Calculated properties

Task: estimate the evGW0@r2SCAN result for SnC2N2Se2 in P-1 (at 1 GPa).
Answer: theoretical E_g^dir 3.571 eV

Task: estimate the mBEEF result for C7H5NO5 in P-1 (remark: doubtful: it includes the strain energy of another functional's geometry).
Answer: formation energy -0.46 eV per atom

Q: What does hybrid DFT (HSE06) give for tetragonal Be2Cd3SSe4 in I-4m2, tetragonal?
A: The theoretical E_g^dir is 2.003 eV.

Q: What does MACE-MPA-0 (machine-learned potential) give for orthorhombic Hf2ZrNi4Si4 in Immm, orthorhombic (+2% uniaxial strain along [001])?
A: The V/N is 14.4 Å³/atom.

Q: What does DFT (r2SCAN) give for orthorhombic TaWMoCo5 in Amm2, orthorhombic (remark: doubtful)?
A: The V/N is 12.5 Å³/atom.

Task: estimate the DFT (r2SCAN) result for trigonal Ag3AlGa2S6 in P31c, trigonal (+1.6% uniaxial strain along [11-20]).
Answer: theoretical VBM–CBM gap 1.45 eV

Q: What does MACE-MPA-0 (machine-learned potential) give for tetragonal Sc2Rh4PbAl in P4/mmm, tetragonal?
A: The formation energy is -0.84 eV per atom.

Q: What does MACE-MPA-0 (machine-learned potential) give for tetragonal Mn6IrCo in P4/mmm, tetragonal?
A: The c44 is 154.2 GPa, the ν_H is 0.166, the polycrystalline P-wave velocity is 4.999 km/s, the transverse wave speed c_T in a polycrystalline solid is 3.164 km/s and the elastic Debye temperature θ_D is 457.1 K.

Task: estimate the HSE06+D3 result for tetragonal urea (CH4N2O).
Answer: theoretical E_g^dir 6.692 eV and hole eff. mass (directional harmonic avg.) 4.712 m₀
When it is measured, the optical gap is 6.18 eV (optical data).

Q: What does DFT (PBEsol) give for cubic barium iron tantalate in Fm-3m, cubic (spins 120° spiral)?
A: The average nearest-neighbor distance is 2.172 angstrom.

Task: estimate the hybrid DFT (HSE06) result for LaTa3O9 in Pnma.
Answer: theoretical E_g^dir 4.340 eV

Q: What does GAM give for rhombohedral NaOsBr6 in R-3m, rhombohedral (at 1 GPa)?
A: The V/N is 34.3 Å³/atom.

Q: What does MACE-MPA-0+D3(BJ) (machine-learned potential) give for trigonal ScBi3Sb2Se9 in P3m1, trigonal (remark: without LO-TO splitting)?
A: The highest Γ-point phonon frequency is 251 cm-1.

Q: What does hybrid DFT (HSE06) give for W2CoIrSi2 in R-3m (on the lattice of W2CoNiSi2)?
A: The electronic density of states near the Fermi level (within about 0.2 eV) is 0.400 states/eV per atom.

Task: estimate the SevenNet-l3i5 (machine-learned potential) result for hexagonal indium monoarsenide in P63/mmc, hexagonal.
Answer: V/N 24.3 Å³/atom
In experiments on InAs (F-43m), the volume is 27.79 Å³/atom (diffraction).

Task: estimate the DFT (r2SCAN) result for tetragonal Mn3CoFe6Ni6 in I4mm, tetragonal (+3% uniaxial strain along [001]).
Answer: electronic density of states near the Fermi level (within about 0.4 eV) 0.660 states/eV per atom, spin polarization around the Fermi energy -48.02 %, maximum local spin moment 3.612 Bohr magnetons, ΔE vs. the undeformed cell 5.378 meV per atom and uniaxial stress (+ tensile, − compressive) 5.186 GPa

Task: estimate the hybrid DFT (HSE06) result for tetragonal MoNi2Ag in P4/mmm, tetragonal.
Answer: electronic density of states near the Fermi level (within about 0.2 eV) 0.432 states/eV per atom and Fermi-surface average of v_F 6.727 10⁵ m/s

Q: What does r2SCAN+rVV10 give for Si2H2Cl4 in P21/c (+1.5% uniaxial strain along [001], other dimensions held)?
A: The average nearest-neighbor distance is 1.763 angstrom, the shortest H–neighbor distance in the first coordination shell is 1.475 angstrom and the longest center-to-vertex distance in the H coordination polyhedron is 1.475 angstrom.

Task: estimate the SOGGA result for rhombohedral V5C3P2 in R-3m, rhombohedral.
Answer: electronic density of states near the Fermi level (within about 0.2 eV) 0.604 states/eV per atom

Task: estimate the DFT (r2SCAN) result for Fe2PtAl3 in P4/mmm (+1% uniaxial strain along [100]).
Answer: lattice parameter c 8.705 angstrom, ρ_calc 8.696 g/cm3, average nearest-neighbor distance 2.478 angstrom, shortest Al–neighbor distance in the first coordination shell 2.432 angstrom and longest center-to-vertex distance in the Al coordination polyhedron 2.942 angstrom

Q: What does PBEsol+D3 give for Ba2HgSbBi in Cmc21 (+1.5% biaxial strain in the (001) plane) (remark: doubtful: the gap is so narrow that the bands may be crossed or inverted)?
A: The theoretical E_g^dir is 0.023 eV.

Q: What does DFT (PBEsol) give for Cr2Ru3Rh3Cd4 in Pmmm?
A: The ρ_calc is 10.85 g/cm3, the average nearest-neighbor distance is 2.647 angstrom, the a-axis length is 2.801 angstrom, the unit-cell parameter b is 5.609 angstrom, the lattice parameter c is 11.35 angstrom and the mean bond length between the Cd site and its 14 nearest neighbours is 2.978 angstrom.

Task: estimate the PET-OMat-S (machine-learned potential) result for tetragonal BaSn in P4/mmm, tetragonal.
Answer: formation energy -0.56 eV per atom

Task: estimate the PET-OMat-S (machine-learned potential) result for tetragonal Al5PtPd2 in I4/mmm, tetragonal.
Answer: minimum optical phonon frequency ω_min at the Γ point (imaginary modes negative) 45.99 cm-1